Calculations on AsTe (Fm-3m) (+1% equibiaxial strain in (111)) with DFT (PBEsol) yield a volume of 25.0 Å³/atom.
Calculations on Cu3TaTe3Se (R3m) with DFT (PBEsol) yield a volume of 24.4 Å³/atom.
With r2SCAN meta-GGA, we obtain for quartz (SiO2) (P3221) ((0001) in-plane biaxial strain of +1%, no out-of-plane cell relaxation) a strain energy E_s of 0.330 meV/atom and an average in-plane normal stress (+ tensile, − compressive) of 0.891 GPa.
Calculations on Ni3Cu3Sn2 (Amm2) with PET-OMat-S (machine-learned potential) yield a volume of 13.6 Å³/atom.
Calculations on Ba2InTaO6 (P4/mmm) (-1.5% equibiaxial strain in (110)) with HSE06@PBE yield a calculated E_g of 2.17 eV.
With LAK, we obtain for LiLaNb2O7 (I-4m2) a calculated smallest direct gap of 2.432 eV.
Calculations on BiSbTe2 (P3m1) (+1.2% equibiaxial strain in (0001)) with SevenNet-l3i5+D3(BJ) (machine-learned potential) yield a volume of 32.8 Å³/atom.
Calculations on InAlGa2O6 (R3) with DFT (PBE) (remark: doubtful) yield a directional harmonic mean hole mass ⟨1/m_h*⟩⁻¹ of 1.681 m0.
With DFT (PBE), we obtain for anatase TiO2 a volume of 11.7 Å³/atom. In the lab, it shows a volume of 11.36 Å³/atom (diffraction).
Calculations on 2H-SiC (P63mc) (+0.75% biaxial strain in the (0001) plane) with DFT (PBEsol) yield a strain energy E_s of 1.783 meV/atom and an average in-plane normal stress (+ tensile, − compressive) of 4.379 GPa.
Calculations on HgZn2SeTe2 (P3m1) (+1.5% biaxial strain in the (10-10) plane) with r²SCANh yield a calculated smallest direct gap of 0.871 eV.
With DFT (PBEsol), we obtain for CuBaH3 (Pm-3m) an E_form of -0.35 eV/atom.
With HSEsol, we obtain for InGaSe2 (P-6m2) a calculated E_g of 1.06 eV.
Calculations on NiSi2 (Fm-3m) (+1.2% [001] uniaxial strain) with GFN1-xTB (tight binding) (remark: without LO-TO splitting) yield an ω_max(Γ) of 194 cm-1.
Calculations on ZnSc2SiO6 (I4/m) (pressurized to 8 GPa) with DFT-LDA yield a lattice parameter a of 5.033 angstrom, a c-axis length of 7.115 angstrom, a calculated density of 5.149 g/cm3, an average nearest-neighbor distance of 1.821 angstrom, a shortest bond length from O to its first coordination sphere of 1.688 angstrom and a longest center-to-vertex distance in the O coordination polyhedron of 1.870 angstrom.
With r2SCAN meta-GGA, we obtain for VW2N3 (Amm2) (under +6.75% shear between [010] and [100]) an average nearest-neighbor distance of 2.095 angstrom, a shortest bond length from N to its first coordination sphere of 2.076 angstrom and a longest center-to-vertex distance in the N coordination polyhedron of 2.234 angstrom.